GeBi2Te4, sheet, +1% biaxial strain in its plane by r2SCAN (remark: doubtful) -> ionization potential 4.78 eV
orthorhombic SnPbCsF$_5$ [Fmmm] by LDA -> volume 18.5 Å³ per atom
RhCo [P3m1] by PBE (remark: not the ground state) -> density of states within about 0.2 eV of the Fermi level 1.359 states/eV per atom, mean Fermi velocity 2.835 10⁵ m/s, spin polarisation near the Fermi level -11.38 %, largest spin moment on one atom 1.722 μB, Drude plasma energy (mean over directions) 5.634 eV, Drude plasma energy (in the basal plane) 6.306 eV
CoPt3Cu3 [Imm2], +2.25% biaxial strain in the (001) plane by PBEsol -> lattice constant a 2.724 Å, lattice constant b 3.766 Å, lattice constant c 18.19 Å, density 14.86 g/cm³, mean distance to the nearest neighbour 2.485 Å, shortest distance from Co to its first shell of neighbours 2.452 Å
La$_2$GeBr$_2$, isolated sheet, strained +2.4% along both in-plane axes by PBEsol -> energy relative to the unstrained cell 8.322 meV/atom, mean in-plane stress, positive in tension 1.673 N/m
tetragonal GaAuTe$_2$ [P4/nmm], +1.5% biaxial strain parallel to (001) by PBE -> lattice constant a 4.199 Å, lattice constant c 11.54 Å, density 8.520 g/cm³, mean distance to the nearest neighbour 2.874 Å, shortest distance from Ga to its first shell of neighbours 2.866 Å, longest distance from Ga to its first shell of neighbours 2.969 Å
hexagonal AuPt [P-6m2] by LDA -> bulk modulus 245 GPa
orthorhombic aluminum niobate (AlNbO$_4$) [Pbcn], -1.2% biaxial strain parallel to (001) by PBEsol -> volume 9.9 Å³ per atom
cubic SnFeRu$_2$ [Fm-3m], -1.2% biaxial strain parallel to (001) by SevenNet-l3i5 (machine-learned potential) -> volume 14.7 Å³ per atom [experiment: unstrained SnFeRu2 (Fm-3m): volume = 14.91 Å³/atom (diffraction)]
tetragonal Hf$_2$SrBaO$_6$ [P4/mmm] by PBE (remark: doubtful) -> hole mass (harmonic mean over directions) 1.204 m_e
rhombohedral YKS$_2$ [R-3m] by PBE -> mean electron mass 0.59 electron masses
2H-SiC [P63mc], started as wurtzite by PBE (remark: doubtful: it includes the strain energy of another functional's geometry) -> energy relative to the P3m1 structure 3.08 meV/atom
LuAlO3 [C2/m], on the lattice of InAlO3 by PBE -> calculated smallest direct gap 4.276 eV
Cu2InGaO4 [P-3m1], +1.12% shear strain between [1-100] and [0001] by GW (G0W0@PBE) -> calculated smallest direct gap 2.242 eV
SnZrO$_4$, isolated sheet by LDA -> ionization potential 8.27 eV
hexagonal ordered In$_{0.5}$Ga$_{0.5}$Se [P6$_3$mc] by PBE+D3(BJ) -> lattice constant a 3.890 Å, lattice constant c 16.38 Å, density 5.299 g/cm³, mean distance to the nearest neighbour 2.569 Å, shortest distance from Ga to its first shell of neighbours 2.517 Å, longest distance from Ga to its first shell of neighbours 2.616 Å